First-principles data

ordered PbS0.125Se0.875 [#38]; PBE; orientationally averaged effective hole mass (harmonic average) 0.116 m_e
ordered Hf0.25Zr0.75O2 [#115], biaxially strained by +0.75% in the (001) plane; PBE; ΔE vs. the undeformed cell 2.010 meV per atom; direction-averaged in-plane stress σ_ip (positive for tension) 3.928 GPa
LiAgAuSn [#216]; r2SCAN (remark: doubtful); mean Fermi speed 11.86 10⁵ m/s
AgCuN [#64]; PET-OMAD-S (machine-learned potential) (remark: doubtful: it relaxed to a cell whose proportions differ from the given one's by over 8%); isotropic shear modulus μ (Hill approximation) 23.63 GPa; isotropic Young's modulus in the Voigt–Reuss–Hill (VRH) scheme 66.22 GPa; relative total energy (P63/mmc phase taken as zero) -134.1 meV per atom; ν_VRH 0.401; v_L (polycrystal) 4.153 km s⁻¹; polycrystalline shear wave velocity 1.687 km s⁻¹
YAl4N5 [#166]; PBE; electron band mass 0.49 m_e
La2MnAlO6 [#123], at a pressure of 12 GPa; PBE; mean atomic volume 10.8 Å³/atom
ordered Ta0.5Nb0.5C [#123], +1.5% (110) biaxial strain, out-of-plane dimension fixed; PBEsol; mean NN distance 2.222 angstrom; smallest first-neighbour distance of carbon 2.222 angstrom; longest C bond length in the first coordination shell 2.255 angstrom
K2Sn2O3 [#199], biaxially strained by +0.8% in the (111) plane; PET-MAD-S 1.6 (machine-learned potential); mean atomic volume 21.1 Å³/atom; vs experiment: unstrained K2Sn2O3 (R-3m): volume = 21.28 Å³/atom (diffraction)
Si3Ge2Sn [#156], biaxially strained by +1% in the (0001) plane; GFN1-xTB (tight binding); mean atomic volume 24.6 Å³/atom
GeSi6 [#160], +2% (0001) biaxial strain, out-of-plane dimension fixed; GFN1-xTB (tight binding); orientationally averaged effective hole mass (harmonic average) 0.303 m_e; ΔE vs. the undeformed cell 10.36 meV per atom; direction-averaged in-plane stress σ_ip (positive for tension) 3.473 GPa
CSi7 [#38], biaxially strained by +1.2% in the (100) plane; r2SCAN; a 3.624 angstrom; unit-cell edge length b 7.445 angstrom; unit-cell parameter c 10.52 angstrom; ρ_calc 2.442 g/cc; mean NN distance 2.157 angstrom; smallest first-neighbour distance of carbon 2.016 angstrom
Ag11CuSn4 [#25], biaxially strained by +2.4% in the (001) plane; PBE (remark: doubtful: the k-mesh, or the interpolation on it, may be too coarse); density of electronic states g(E) within roughly 0.4 eV on either side of the Fermi level 0.259 states/eV per atom